DFT results

WMoO6 (space group P4cc), -0.75% uniaxial strain along [001] | SevenNet-0 (machine-learned potential) | strain energy per atom: 0.385 meV per atom | longitudinal stress in uniaxial tension (+) or compression (−): -1.181 GPa
GaRbO2 (space group Fd-3m), +2% isotropic strain within the (001) plane | DFT (PBEsol) | atomic volume: 18.4 Å³ per atom
Mn2Sb2Te5 (space group P-3m1), non-spin-polarized | rev-vdW-DF2 | theoretical energy gap: 0.00 eV
Co7W (space group Pmm2), +1.5% isotropic strain within the (100) plane | PET-OMat-S (machine-learned potential) | atomic volume: 11.6 Å³ per atom
Pt3Cu2Hg3 (space group P4mm), -1% biaxial strain in the (001) plane | PET-MAD-S 1.6 (machine-learned potential) | strain energy per atom: 1.143 meV per atom | average in-plane stress (tensile positive): -1.101 GPa
ZnHgSeTe (space group R3m), -2% isotropic strain within the (10-10) plane | SevenNet-l3i5 (machine-learned potential) | lowest optical phonon frequency at Γ (imaginary shown as negative): 26.52 1/cm
IrFeP (space group Amm2), -1% isotropic strain within the (001) plane | DFT (PBE) | atomic volume: 12.7 Å³ per atom
CuPt3 (space group Pmmm), [001] axis strained uniaxially by -2.4% | DFT (PBE) (remark: doubtful) | longitudinal stress in uniaxial tension (+) or compression (−): -6.080 GPa
CdHgO2 (space group P4/mmm), +3% biaxial strain in the (001) plane, other dimensions held | DFT (PBE) (remark: doubtful) | strain energy per atom: 16.86 meV per atom
MgSnO2 (space group P4mm) | HSE06@PBE | theoretical Eg^dir: 2.944 eV
MoWS2Se2 (space group P3m1), +1% isotropic strain within the (0001) plane | PBE+D3(BJ) | hole effective mass mh* harmonically averaged over directions: 0.712 m0
InN | PET-OMAD-S+D3(BJ) (machine-learned potential) | stiffness matrix element C44: 43.03 GPa | Poisson's ratio from the Hill-averaged bulk and shear moduli: 0.344 | Vickers hardness (empirical model): 7.313 GPa | longitudinal sound speed in the polycrystalline material: 5.380 km s⁻¹ | transverse wave speed cT in a polycrystalline solid: 2.626 km s⁻¹ | Debye temperature (elastic): 354.3 K; vs lab value: Knoop hardness = 1140 kgf/mm² (wurtzite), Debye temperature = 660 K (calorimetric, fit over narrow temperature range, heat capacity Debye fit); InN (P63mc): C44 = 55 GPa (film, grazing-incidence inelastic x-ray scattering)